body-centered cubic Tl: theory against experiment

C44
- calculated, MACE-MPA-0 (machine-learned potential): 5.64 GPa
- calculated, PET-OMAD-S (machine-learned potential): 13.38 GPa
- calculated, DFT-PBE: 9.67 GPa
- calculated, DFT (LDA): 13.47 GPa
- calculated, rev-vdW-DF2: 11.82 GPa
- calculated, PET-OMat-S (machine-learned potential): 2.95 GPa
- calculated, r2SCAN+rVV10: 11.44 GPa
- calculated, PET-MAD-S 1.6 (machine-learned potential): 4.99 GPa
- calculated, DFT (r2SCAN): 9.31 GPa
- calculated, DFT-PBEsol: 13.02 GPa
- calculated, vdW-DF-cx: 13 GPa
- experiment: 12 GPa (at 523 K, by inelastic neutron scattering)

Density
- calculated, DFT-PBEsol: 11.88 g/cm³
- calculated, r2SCAN+rVV10: 11.69 g/cm³
- calculated, DFT (r2SCAN): 11.28 g/cm³
- calculated, DFT-PBE: 10.81 g/cm³
- experiment: 11.54 g/cm³ (β)

C12
- calculated, PET-OMAD-S (machine-learned potential): 33.12 GPa
- calculated, vdW-DF-cx: 34.09 GPa
- calculated, rev-vdW-DF2: 28.31 GPa
- calculated, MACE-MPA-0 (machine-learned potential): 20.18 GPa
- calculated, DFT-PBEsol: 34.62 GPa
- calculated, PET-OMat-S (machine-learned potential): 23.07 GPa
- calculated, DFT (r2SCAN): 30 GPa
- calculated, DFT-PBE: 24.51 GPa
- calculated, PET-MAD-S 1.6 (machine-learned potential): 26.27 GPa
- calculated, DFT (LDA): 41.51 GPa
- calculated, r2SCAN+rVV10: 33.22 GPa
- experiment: 39 GPa (at 523 K, by inelastic neutron scattering)